Calculated properties

When EuPtGe3 (I4mm) (strained +2.25% in shear between [100] and [001]) is calculated with r2SCAN meta-GGA, the DOS within ~0.2 eV of EF is 0.565 states/eV per atom, the DOS spin polarization near EF is 46.09 % and the highest spin magnetic moment among all atomic sites is 6.469 μ_B. When BaSrPt2Sn6 (Amm2) is calculated with r2SCAN meta-GGA, the calculated band gap is 0.0 eV. When Mo3InO9 (P6mm) is calculated with PBEsol+SOC, the DOS within ~0.4 eV of EF is 0.315 states/eV per atom, the highest spin magnetic moment among all atomic sites is 0.211 μ_B and the largest absolute orbital contribution to an atom's magnetic moment is 0.031 μ_B. When CaSi2O5 (C2/c) (on the lattice of CaGe2O5) is calculated with mBJ, the electron effective mass is 0.46 mₑ. We ran r²SCAN+rVV10 on C10H14O4Ni (P-1) and found that its density is 1.711 g/cm3, its average nearest-neighbor distance is 1.168 Å, its cell parameter a is 4.933 Å, its b is 7.078 Å, its lattice parameter c is 7.886 Å and its average nearest-neighbor distance at the 4-coordinate Ni site is 1.838 Å. When Y4AuCd (P4/mmm) is calculated with SCAN+rVV10, the E_f is -0.5 eV/atom. When Li2AgP (Cmcm) is calculated with DFT (PBEsol), the volume per atom is 16 Å³/atom. When MgTe (Fm-3m) is calculated with TPSS, the median ħω of optical transitions is 4.403 eV. We ran HSE06 hybrid DFT on B2 RuAl (Pm-3m) (+1.6% equibiaxial strain in (110)) and found that its calculated band gap is 0.0 eV. As measured, unstrained RuAl (Pm-3m) has a band gap of 0 eV (metallic, no gap). When Pb2CuWO6 (C2/m) is calculated with WC, the magnetization M is 0.0 μ_B/atom. We ran r²SCAN+D3(BJ) on 2H-NbS2 (+2.25% equibiaxial strain in (0001)) and found that its cell parameter a is 3.406 Å, its lattice parameter c is 11.80 Å, its density is 4.400 g/cm3, its average nearest-neighbor distance is 2.489 Å, its minimum distance from S to its nearest neighbors is 2.489 Å and its maximum first-shell bond length around sulfur is 2.489 Å. Experiment gives unstrained NbS2 (P63/mmc) a = 3.33, c = 11.95 Å (X-ray diffraction). Experiment gives unstrained NbS2 (hexagonal, P63/mmc) a density of 4.41 g/cm³. We ran DD-RSH-CAM on SrNiSeO6 (P312) and found that its calculated band gap is 4.2 eV. When Ta3NbO10 (P1) (-3% uniaxial strain parallel to [100]) is calculated with DFT (PBEsol), the volume per atom is 12 Å³/atom. We ran DFT-LDA on Pd8SbP2 (C2/m) (+0.75% equibiaxial strain in (100)) and found that its DOS within ~0.4 eV of EF is 0.406 states/eV per atom. When HfZr2S2Se4 (P3m1) is calculated with rev-vdW-DF2 (remark: doubtful: the gap is so narrow that the bands may be inverted), the electron effective mass is 0.49 mₑ. We ran PBEsol+D3(BJ) on C5H5ClIAs (P21/m) and found that its volume per atom is 15 Å³/atom. We ran PET-OMat-S (machine-learned potential) on Mg4La2AuAg (Pm) and found that its bulk modulus is 48 GPa. When ScCoF6 (R-3) is calculated with DFT-LDA, the calculated band gap is 0.0 eV. We ran HSE06 hybrid DFT on Pd3S (Cmcm) (-1% biaxial strain in the (010) plane) and found that its calculated band gap is 0.0 eV. We ran HSE06+D3(BJ) on 2H-VS2 (P63/mmc) (remark: doubtful: it includes the strain energy of another functional's geometry) and found that its energy difference ΔE with respect to the octahedral 1T phase is -104.2 meV atom⁻¹. When NiTi (P-3) is calculated with DFT (PBEsol), the volume per atom is 13 Å³/atom. Experimentally, it has a volume of 13.66 Å³/atom (diffraction). We ran PBEsol+D3(BJ) on LiNaSO4 (I-4) and found that its calculated band gap is 5.7 eV. When CSe2 (P42/mnm) is calculated with HSE06+D3 (remark: doubtful), the hole effective mass (harmonic mean over directions) is 0.932 mₑ. When TiAgSi2 (P4/nmm) is calculated with PET-OMat-S (machine-learned potential), the frequency of the lowest Γ-point optical mode (negative values denote imaginary frequencies) is 27.79 cm⁻¹. We ran DFT (PBEsol) on HgZn2Cd2STe4 (P1) and found that its volume per atom is 30 Å³/atom. When Ga5AlAs2Sb4 (C2) (fixed Ga5AlP2Sb4 cell) is calculated with HSE06 hybrid DFT, the calculated min. direct gap is 1.244 eV. When LiCd2GaTe4 (I-42m) (fixed LiCd2InTe4 cell) is calculated with HSE06 hybrid DFT, the electron effective mass is 0.15 mₑ. When W2Ru5 (R-3m) (-1.2% biaxial strain in the (0001) plane) is calculated with HSE06 hybrid DFT, the calculated band gap is 0.0 eV. When La2SiBr2 (R-3m) is calculated with PET-OMAD-S+D3(BJ) (machine-learned potential) (remark: without LO-TO splitting), the highest optical phonon frequency at Γ is 272 cm⁻¹. We ran HSE06 hybrid DFT on Ag2ZnAlTe4 (Fmm2) and found that its DOS within ~0.4 eV of EF is 0.386 states/eV per atom. We ran r2SCAN meta-GGA on orthorhombic BaSi2 (Pnma) and found that its electron effective mass is 0.40 mₑ. We ran MS2 on Cr3Ir (Pm-3n) (at 5 GPa) and found that its calculated band gap is 0.0 eV. As measured, Cr3Ir (Pm-3n) at ambient pressure has a band gap of 0 eV (a metal, no gap).